Simulation summary

Calculations on trigonal mercury tungsten selenide HgW2Se4 (P-3m1) with r²SCAN+rVV10 yield a density of 9.63 g/cm³, an energy above competing phases of 14 meV/atom and a cohesive energy of 4.54 eV/atom.
With r²SCAN+D4, we obtain for trigonal Ir3Se2Br5 (P3) a net moment of 0.00 μB per atom.
Calculations on CaBeSbH (P3m1) with DFT-PBE yield an energy of formation of -0.56 eV per atom.
Calculations on orthorhombic calcium nickel copper silicide Ca3Ni2Cu2Si4 (Immm) with DFT-r2SCAN yield a bulk modulus of 89 GPa.
With DFT-r2SCAN, we obtain for orthorhombic Rb2Ba(O2)2 (Ibam) an electronic permittivity by r2SCAN of 2.80.
With DFT-r2SCAN, we obtain for LuMnN2 (I-42d) a net moment of 0.00 μB per atom.
With DFT-PBE, we obtain for cubic H2Si2O3 (I213) a volume of 22.9 Å³ per atom. Measurements on H2Si2O3 (R-3) find a volume of 12.79 Å³/atom (100 K, diffraction).
With PBE+U, we obtain for triclinic Cs3MnO2(SeO3) (P-1) a density of 4.05 g/cm³.
With HSE06+D3, we obtain for tetragonal YBi2O4Cl (P4/mmm) an energy of formation of -2.17 eV per atom.
Calculations on rhombohedral strontium manganese tin oxide Sr2MnSnO6 (R-3) with DFT-HSE06 yield a calculated band gap of 2.62 eV.
Calculations on tetragonal NaBaTeF (P4/nmm) with r²SCAN+rVV10 yield a volume of 27.1 Å³ per atom.
Calculations on triclinic potassium silver fluoride K5Ag3F12 (P-1) with DFT-r2SCAN yield a net moment of 0.00 μB per atom.
With DFT-r2SCAN, we obtain for tetragonal Zr4CoNi intermetallic (I422) a net moment of 0.00 μB per atom.
Calculations on tetragonal potassium gold selenide KAuSe2 (P4/mbm) with DFT-HSE06 yield a calculated least direct gap of 2.02 eV, a density of 5.71 g/cm³ and an energy above competing phases of -17 meV/atom.
With r²SCAN+U, we obtain for trigonal cesium nickel palladium fluoride Cs2NiPdF6 (P-3m1) a volume of 16.8 Å³ per atom.
With DFT-r2SCAN, we obtain for orthorhombic thorium sulfide Th2S3 (Pnma) a volume of 23.5 Å³ per atom. When it is measured, the volume is 23.61 Å³/atom (diffraction).
With r²SCAN+U, we obtain for tetragonal Li2CrSiO4 (P-42c) a net moment of 0.00 μB per atom.
Calculations on VOF2 (Ima2) with DFT-PBE yield an energy of formation of -2.73 eV per atom.
With r²SCAN+rVV10, we obtain for rhombohedral TlHg2SbTe4 (R-3m) a calculated band gap of 0.28 eV.
With DFT-HSE06, we obtain for cubic CaMgPb intermetallic (F-43m) a calculated least direct gap of 0.96 eV.
With DFT-r2SCAN, we obtain for tetragonal potassium scandium chromium fluoride K4ScCr2F12 (I41md) a net moment of 0.00 μB per atom.
Calculations on tetragonal barium silicide BaSi3 (I4/mmm) (spin-unpolarized) with DFT-r2SCAN yield an energy of formation of -0.18 eV per atom.
Calculations on Cs3AsCl6 (R-3c) with DFT-HSE06 yield a calculated least direct gap of 4.51 eV.
Calculations on orthorhombic cesium potassium copper antimonide CsKCuSb (Cmcm) with DFT-HSE06 yield a calculated band gap of 1.20 eV.
Calculations on tetragonal rubidium indium tin arsenide RbIn2Sn2As5 (P-4m2) with DFT-r2SCAN yield a density of 5.12 g/cm³, an energy above competing phases of 96 meV/atom, a cohesive energy of 2.91 eV/atom and a states at Fermi level of 0.17 per eV per atom.
With DFT-r2SCAN, we obtain for LuSc3O6 (R3) an energy of formation of -3.81 eV per atom.
Calculations on Li2WO4-IV (C2/c) with DFT-PBEsol yield a net moment of 0.00 μB per atom.
With DFT-r2SCAN, we obtain for orthorhombic perovskite SrMoO3 (Imma) an energy of formation of -2.64 eV per atom. When SrMoO3 (Pm-3m) is measured, the formation enthalpy is -2.653 eV/atom.
With derived from G0W0 with the Bethe-Salpeter equation (from r²SCAN), we obtain for orthorhombic barium magnesium sulfide BaMgS2 (Cmcm) a calculated mismatch between the optical gap and 5.2 eV of 1.41 eV.
Calculations on tetragonal Ba2Ag3O4Br2 (I4/mmm) with DFT-r2SCAN yield a volume of 22.6 Å³ per atom.
Calculations on O3-NaCrO2 (R-3m) with DFT-PBE yield a volume of 10.4 Å³ per atom.
With DFT-r2SCAN, we obtain for RbCo4O8 (P63/mmc) (remark: the magnetic order is undecided) a largest atomic moment of 0.90 μB, a magnetisation of 0.06 T, a size of the spin polarisation at Fermi level of 100 % and a lead of parallel spins over the best other order of -11 meV per magnetic atom.